| Formula | Space group | System | Theory | Result | lab value |
|---|---|---|---|---|---|
| Cu2HgSnS4 | I-42m | Mg on Cu's site | HSE | E(0/+1) - E_VBM 0.69 eV; E_CBM - E(0/+1) 0.00 eV | - |
| wurtzite aluminum nitride | P6₃mc | substitutional gold on the aluminum site | DD-RSH-CAM | E(-2/-1) - E_VBM 3.34 eV; E_CBM - E(-2/-1) 3.13 eV | - |
| stannite-type CFTSe | - | - | r²SCAN | formation energy from the elements -0.36 eV per atom | formation enthalpy = -254 kJ/mol (298.15 K, calorimetry of direct synthesis from the elements) |
| BiAuOTe(102) | P4/nmm | AuO-terminated, with Te beneath, from the bulk band edges | HSE | electron affinity χ 4.21 eV | - |